Calculated properties

Compound; Symmetry; Case; Theory; Result; experimental value
2H ε-gallium selenide; -; -; an independent-particle absorption spectrum (r2SCAN, shifted to HSE06's gap); "calculated energy of the absorption threshold above the fundamental gap 0.25 eV; birefringence value (Δn) at λ = 589 nm 0.064; refractive index at 589 nm 2.95"; size of the birefringence = 0.34 (hexagonal, P-6m2, approximate), refractive index = 2.993 (at 630 nm, in the basal plane, quoted from Abdullaev 1975)
MgCd3Si4P8; Cc; gap: HSE06, wavelength: 589, thickness: 500; an independent-particle absorption spectrum (r2SCAN, shifted to HSE06's gap); "calculated energy of the absorption threshold above the fundamental gap 0.46 eV; refractive index at 589 nm 3.23; birefringence value (Δn) at λ = 589 nm 0.059"; -
zinc-blende cadmium telluride; F-43m; -; an independent-particle absorption spectrum (r2SCAN, shifted to HSE06+D3's gap); calculated energy of the absorption threshold above the fundamental gap 0.03 eV; -
Ba2ZrSbO6; R3; -; an independent-particle absorption spectrum (r2SCAN, shifted to HSE06's gap); "calculated energy of the absorption threshold above the fundamental gap 0.11 eV; birefringence value (Δn) at λ = 589 nm 0.047; refractive index at 589 nm 2.22"; -